With DFT (LDA), we obtain for rhombohedral GaInMgO4(11-20) surface (No. 160) (8.5 Å thick film) (remark: doubtful: it includes the strain energy of another functional's geometry) a surface formation energy of 1.49 J m-2.
Calculations on the (11-20) face of sudburyite (palladium antimonide) (No. 194) (6.1 Å thick film) with DFT (PBEsol) (remark: doubtful) yield an average DOS within approximately ±0.2 eV of the Fermi level of 0.682 states/eV per atom.
With PBEsol+D3, we obtain for LiNbO3-type zinc metagermanate(11-20) surface (5.0 Å thick film) a computed bandgap energy of 1.29 eV.
Calculations on monoclinic Co4Ru(001) surface (No. 12) (15.8 Å thick film) with DFT (r2SCAN) (remark: doubtful) yield an E_vac − EF of 4.37 eV.
Calculations on monoclinic nickel tungstate(001) surface (7.4 Å thick film) with DFT (r2SCAN) yield a VBM depth below vacuum of 6.86 eV.
With DFT (PBE), we obtain for a neutral H interstitial in 3C-SiC (F-43m) (54-atom cell) a largest atomic shift in the host crystal of 0.147 angstrom.
With HSE06@PBE, we obtain for an isolated sheet of hexagonal boron arsenide (No. 187) (1L nanosheet) a VBM depth below vacuum of 5.12 eV.
With DFT (PBE), we obtain for tetragonal zirconium dioxide(100) surface (No. 137) (3.6 Å thick film) a VBM depth below vacuum of 6.23 eV.
With DFT (r2SCAN), we obtain for a neutral missing nitrogen atom (v_N) (site 1 of 2) in orthorhombic CN3Ti4 (No. 65) (32-atom cell, chemical potentials of the pure elements) a formation energy E_f of 3.15 eV.
Calculations on the (010) surface of TiTaAl4 (Amm2) (3.9 Å film) with DFT (PBE) yield a ⟨dNN⟩ of 2.752 angstrom, a geometric slab thickness excluding atomic radii of 2.114 angstrom and a minimum interatomic distance of 2.655 angstrom.
Calculations on orthorhombic silver copper sulfide(010) surface (No. 63) (13.4 Å thick film) with DFT (r2SCAN) yield a ⟨dNN⟩ of 2.280 angstrom, a geometric slab thickness excluding atomic radii of 12.79 angstrom and a minimum interatomic distance of 2.113 angstrom.
With DFT (LDA), we obtain for a neutral missing magnesium atom (v_Mg) (site 2 of 2) in orthorhombic CaH8Mg3 (No. 71) (24-atom cell, chemical potentials of the pure elements) a formation energy E_f of 3.50 eV.
With DFT (PBE), we obtain for a neutral silicon-on-germanium antisite defect (Si_Ge) (site 5 of 5) in monoclinic ordered Si0.5Ge2.5N4 (No. 6) (28-atom cell, chemical potentials of the pure elements) (remark: doubtful: it includes the strain energy of another functional's geometry) a formation energy E_f of -2.44 eV.
Calculations on In2Ga2SbAs3 (Pm) with DFT (PBE) yield an avg. distance from Sb to its 4 NNs of 2.724 angstrom and an avg. distance from As to its 4 NNs of 2.615 angstrom.
Calculations on an isolated sheet of Ga2In4Se5Te with DFT (PBE) yield an electron affinity of 4.33 eV.
With DFT (PBEsol), we obtain for hcp Hf (P63/mmc) an average DOS within approximately ±0.2 eV of the Fermi level of 0.814 states/eV per atom and a mean magnitude of the group velocity on the Fermi surface of 3.915 10⁵ m/s.
Calculations on hexagonal molybdenum phosphide (No. 194) with DFT (PBEsol) yield an enthalpy of formation of -0.71 eV/atom.
With HSE06@PBE, we obtain for rhombohedral ordered In0.5Ga0.5N (No. 160) a computed minimum direct band gap of 1.161 eV. As measured, In0.5Ga0.5N (alloy, wurtzite, P63mc) has a band gap of 1.75 eV (film, 295 K, optical absorption).
With DFT (PBEsol), we obtain for an indium substitutional on chromium (In_Cr) in triclinic CrMn2Te3 (No. 2) (1 out of 4) an a-axis lattice constant of 4.041 angstrom, a b lattice parameter of 6.201 angstrom, a length of lattice vector c of 10.73 angstrom, an average distance from the dopant site to its 8 nearest neighbors of 2.981 angstrom and a relative change in volume per atom of 5.053 %.
With DFT (LDA), we obtain for tetragonal AsNbSi(100) surface (No. 129) (5.2 Å thick film) an E_vac − EF of 4.78 eV.
With MACE-MPA-0 (machine-learned potential), we obtain for a neutral tin-on-germanium antisite defect (Sn_Ge) (site 3 of 5) in triclinic Ge5Si5Sn4 (No. 1) (28-atom cell, chemical potentials of the pure elements) a formation energy E_f of 0.09 eV.
With DFT (PBEsol), we obtain for monoclinic GeHfO8Zr2 (No. 6) a computed largest energy gap near the Fermi level of 3.859 eV and a computed HOMO-LUMO gap of 3.859 eV.
With DFT (PBE), we obtain for tetragonal Co2Si2Zr(100) surface (No. 139) (5.6 Å thick film) an average DOS within approximately ±0.2 eV of the Fermi level of 1.070 states/eV per atom.
Calculations on a sheet of InGaSeTe (P3m1) (4 layers) with PBE+D3(BJ) yield a computed minimum direct band gap of 0.305 eV.
With PET-OMat-S (machine-learned potential), we obtain for a neutral missing germanium atom (v_Ge) in orthorhombic CGeMgS (No. 25) (32-atom cell, chemical potentials of the pure elements) a formation energy E_f of 4.83 eV.
With r2SCAN+rVV10, we obtain for a zirconium substitutional on titanium (Zr_Ti) (site 2 of 2) in orthorhombic CHfN2Ti2 (No. 44) (1 out of 10) (remark: doubtful: it includes the strain energy of another functional's geometry) an energy of substitution of 0.13 eV.
Calculations on rhombohedral B2NP(11-20) surface (No. 160) (8.6 Å thick film) with DFT (LDA) yield a surface formation energy of 0.79 J m-2.
Calculations on the (110) surface of Fe2CoPd (P4/mmm) (5.8 Å film) with SevenNet-l3i5 (machine-learned potential) yield a surface formation energy of 2.67 J m-2.
With DFT (PBEsol), we obtain for a film with its surfaces parallel to the (110) planes of AgSc (~7 Å thick, outermost Sc replaced by Zn) an average DOS within approximately ±0.2 eV of the Fermi level of 0.593 states/eV per atom.
Calculations on the (11-20) surface of InScO3 (R3c) (8.2 Å film) with DFT (LDA) yield a VBM depth below vacuum of 6.81 eV.
Calculations on an antimony substitutional on sulfur (Sb_S) in zinc blende ZnS (1 out of 16) with DFT (PBEsol) yield an a-axis lattice constant of 5.401 angstrom, an average distance from the dopant site to its 4 nearest neighbors of 2.526 angstrom and a relative change in volume per atom of 2.438 %.
Calculations on theta-aluminum oxide(100) surface (No. 12) (11.6 Å thick film) with HSE06@PBE yield an electron affinity of 2.22 eV. Experimentally, Al2O3 (phase not stated) has an electron affinity of 1.92 eV.